Calculated properties

Within HSE, Pb_Al in KAg₂AlF₆ (R3̄) (1 in 4) is found to have a calculated largest gap near E_F of 2.012 eV, a calculated energy of the lowest unoccupied state relative to the highest occupied state of 1.226 eV, a total spin moment per cell of 1 μ_B and a largest local spin magnetic moment μ_spin of 0.239 μ_B.

Si_In in chalcopyrite silver indium diselenide (I4̄2d) (1 in 10) was studied in GGA-PBEsol (remark: doubtful), where its energy of substitution equals 1.19 eV.

Within r²SCAN, BaCa3Pd2O6 (C2) is found to have an E_f of -2.29 eV atom⁻¹.

Ba₄O₃ (P4̄3m) was studied in r2SCAN+D4, where its calculated largest gap near E_F equals 1.259 eV and its calculated energy of the lowest unoccupied state relative to the highest occupied state equals 0.315 eV.

Within MVS, Pt4PdZn5 (P4/mmm) is found to have an average DOS within approximately ±0.2 eV of the Fermi level of 0.213 states/eV per atom.

Ga_Al in L12 Pt₃Al (1 in 8) was studied in rev-vdW-DF2 (remark: doubtful: it includes the strain energy of another functional's geometry), where its energy of substitution equals 1.07 eV.

S substituting for O in ilmenite CdSnO3 (R-3) (1 in 24) was studied in OFR2 (remark: doubtful: it includes the strain energy of another functional's geometry), where its energy of substitution equals 2.57 eV.

Within GGA-PBEsol, Cs₅AuBr₄ (I4/mmm) is found to have a calculated band gap of 2.71 eV.

Li₂SrSe₂ (112̄0) (P3̄m1) (8.6 Å film) was studied in HSE, where its VBM depth below vacuum equals 5.35 eV.

ScGaAl₈N₁₀ (C2/m) was studied in HSE (remark: doubtful), where its effective mass of electrons equals 0.63 m0.

Within BLYP, Al_Sb⁰ (next to 1 Al and 3 Ga) in Ga₄Al₃Sb₇ (R3) (28-atom cell, from the pure elements) (remark: doubtful: it includes the strain energy of another functional's geometry) is found to have an E_form of 1.10 eV.

Mg₂SnSiP₄ (I4̄) was studied in r²SCAN (remark: doubtful), where its effective mass of electrons equals 0.48 m0.

Within r2SCAN+SOC, SrAuZnSi₂ (100) (I4̄m2) (6.4 Å film) is found to have a work function φ of 3.80 eV.

A (100) surface slab of TiIrAu (about 13 Å thick (on the ordered crystal's own axes), with Ag for the outermost Au) was studied in GGA-PBEsol, where its mean nearest-neighbour distance equals 2.638 Å, its out-of-plane distance between the outermost atoms equals 11.74 Å and its nearest-neighbour separation between a substitutional atom and the host film equals 2.787 Å.

Within MS-PBEl, Cᵢ⁰ in Zr₈CO₃ (C2/m) (36-atom cell) is found to have an average DOS within approximately ±0.4 eV of the Fermi level of 0.501 states/eV per atom.

Within HSE, Cs₄CdFeF₈ (Cmmm) is found to have a magnetic moment of 0.29 μ_B/atom.

Within PET-OMat-S (machine-learned potential), Al_Ga (3-fold site) in Ba₄SrInGa₅ (P6̄m2) (1 in 20) is found to have an energy of substitution of 0.36 eV.

Pt substituting for Ni (site 1 of 2) in FePdNi6 (P-6m2) (1 in 18) was studied in optB88-vdW, where its average DOS within approximately ±0.4 eV of the Fermi level equals 1.289 states/eV per atom, its spin polarization around the Fermi energy equals -59.34 %, its total spin moment per cell equals 20.18 μ_B and its largest local spin magnetic moment μ_spin equals 2.882 μ_B.

Within rMS-RPBEl, Re_Zr in polar orthorhombic zirconium oxide (1 in 8) is found to have a total spin moment per cell of 3 μ_B.

Within AM05, Ta_Nb in NbCo₄Ni (F4̄3m) (1 in 4) (remark: doubtful: it includes the strain energy of another functional's geometry) is found to have an energy of substitution of -0.18 eV.

A neutral vanadium-on-Ga antisite defect in V₅Ga₂C₃ (R3̄m) (40-atom cell, from the pure elements) was studied in GGA-PBEsol, where its E_form equals 1.28 eV.

Te substituting for S in MgCu2SiSSe3 (Cm) (1 in 4) was studied in GGA-PBEsol, where its energy of substitution equals 1.22 eV.

Within GGA-PBEsol, Ta_V in scheelite scandium vanadate (1 in 8) is found to have a calculated largest gap near E_F of 2.388 eV and a calculated energy of the lowest unoccupied state relative to the highest occupied state of 2.388 eV. As measured, undoped ScVO4 (I41/amd) has an optical gap of 3.49 eV (77 K, lowest band of the luminescence excitation spectrum).

ZrIr (Cmcm) was studied in HSE (remark: doubtful: it includes the strain energy of another functional's geometry), where its E_f equals -1.05 eV atom⁻¹.

Within DFT-LDA, ZrTi₄Co (110) (P4/mmm) (8.3 Å film) (remark: doubtful: it includes the strain energy of another functional's geometry) is found to have a surface formation energy of 2.11 J m-2.

CaPtGe (100) (Imm2) (6.5 Å film) was studied in r²SCAN, where its mean nearest-neighbour distance equals 2.669 Å, its film thickness measured between the outermost atomic centers equals 4.458 Å and its minimum interatomic distance equals 2.448 Å.

Within PET-OMat-S (machine-learned potential), TaPd₃ (Pmmn) is found to have a G_H of 81.20 GPa, a Young's modulus (Voigt–Reuss–Hill average) of 215.7 GPa, a VRH Poisson's ratio of 0.328, a longitudinal acoustic velocity (polycrystalline average) of 4.871 km s⁻¹, a v_t (polycrystal) of 2.465 km s⁻¹ and a Debye temperature (elastic) of 329.7 K.

Within PBEsol+D3(BJ), the (100) surface of In5GaSb6 (C2) (20.5 Å film) is found to have a VBM depth below vacuum of 4.40 eV.

CrFe₂Rh (100) (I4/mmm) (3.6 Å film) was studied in HSE (remark: doubtful), where its work function φ equals 4.39 eV.

Within MACE-MPA-0 (machine-learned potential), YNiAu (P2₁/c) is found to have a G_H of 33.05 GPa, a Young's modulus (Voigt–Reuss–Hill average) of 89.01 GPa, a VRH Poisson's ratio of 0.347, a longitudinal acoustic velocity (polycrystalline average) of 3.761 km s⁻¹, a v_t (polycrystal) of 1.823 km s⁻¹ and a Debye temperature (elastic) of 227.8 K.

Sc4Sn3 (I-43d) was studied in GGA-PBEsol (remark: doubtful: the average over energy may be far from the value at the Fermi level itself, and can even change the other way), where its average DOS within approximately ±0.4 eV of the Fermi level equals 0.668 states/eV per atom.

Within DD-RSH-CAM, MgCd₂STe₂ (Cm) is found to have a calculated largest gap near E_F of 2.115 eV and a calculated energy of the lowest unoccupied state relative to the highest occupied state of 2.115 eV.